DFT results

When monoclinic MnCoGe₂ in P2₁ is calculated with r²SCAN, the G-modulus is 72 GPa and the modulus of elasticity is 179 GPa. We ran r²SCAN on orthorhombic TiVO₄ in Aem2 and found that its V/N is 11.5 Å³ per atom. We ran HSE06 on CuAl2Si2As5 in P1 and found that its calculated VBM–CBM gap is 1.49 eV. We ran r²SCAN on Pd6O3BrCl5 in I-4m2 and found that its V/N is 20.2 Å³ per atom. We ran r2SCAN+rVV10 on trigonal Na₃Ba₂SrTi₃Ta₃O₁₈ in P3m1 and found that its net magnetic moment μ is 0.00 μ_B/atom. We ran r²SCAN on the (010) surface of Mo2Pt in Cmcm and found that its surface formation energy is 2.32 J/m². When hexagonal Cs₂GaP in P-62m is calculated with r²SCAN, the crystallographic density Dx is 3.58 g cm⁻³, the energy relative to competing phases is 196 meV atom⁻¹, the crystal binding energy relative to isolated atoms is 2.18 eV per atom and the DOS at EF is 0.44 per eV per atom. When Mg4InGa3Sb4Se4 in P3m1 is calculated with r2SCAN+rVV10, the V/N is 28.3 Å³ per atom. When rhombohedral LiCuO₂ in R-3m is calculated with r2SCAN+U+rVV10, the calculated VBM–CBM gap is 1.27 eV. When monoclinic CrVO₂(OH)₂ in C2/m is calculated with r2SCAN+rVV10, the V/N is 8.8 Å³ per atom. When Ruddlesden-Popper Sr2TiO4 in I4/mmm is calculated with HSE06, the heat of formation is -3.16 eV per atom. As measured, Sr2TiO4 (I4/mmm) has a formation enthalpy of -2288 kJ/mol (298 K, Kubaschewski's thermochemical tables). We ran r²SCAN on tetragonal WRe₄Al₄ in I4/mmm and found that its crystallographic density Dx is 13.29 g cm⁻³, its energy relative to competing phases is 3 meV atom⁻¹, its crystal binding energy relative to isolated atoms is 6.16 eV per atom and its DOS at EF is 0.26 per eV per atom.